{"compound": "C14 ZrAl2", "space_group": "P63/mmc", "measured": "a = 5.275, c = 8.736 Å (C14)", "method": "rVV10", "cell length a [Å]": 5.296, "c-axis length [Å]": 8.773}
{"compound": "inverse spinel MgFe2O4", "space_group": "No. 74", "method": "PBE+U", "calculated band gap [eV]": 1.31}
{"compound": "paramelaconite (Cu4O3)", "measured": "volume = 12.09 Å³/atom (diffraction)", "method": "vdW-DF2", "volume [Å³ per atom]": 13.3}
{"compound": "chalcopyrite ZnSnAs2", "space_group": "No. 122", "measured": "a = 5.851, c = 11.704 Å (chalcopyrite, 298 K)", "method": "optB86b-vdW", "cell length a [Å]": 5.883, "c-axis length [Å]": 11.824}
{"compound": "AuIn2", "space_group": "Fm-3m", "method": "DFT-r2SCAN", "effective isotropic shear modulus μ [GPa]": 21.6, "orientation-averaged Young's modulus [GPa]": 58.7, "polycrystalline Poisson's ratio ν": 0.355, "stiffness matrix element C11 [GPa]": 91.4, "stiffness matrix element C12 [GPa]": 55.5, "stiffness matrix element C13 [GPa]": 55.5}
{"compound": "Co2FeGa", "space_group": "No. 225", "measured": "volume = 11.80 Å³/atom (diffraction)", "method": "DFT-PBEsol", "volume [Å³ per atom]": 11.2}
{"compound": "BaNiF4", "space_group": "No. 36", "method": "revPBE", "remark": "in its own antiferromagnetic order", "net magnetization [Bohr magnetons per atom]": 0.00}
{"compound": "Pd", "space_group": "No. 225", "method": "vdW-DF-cx", "spin moment of palladium [μ_B]": 0.09}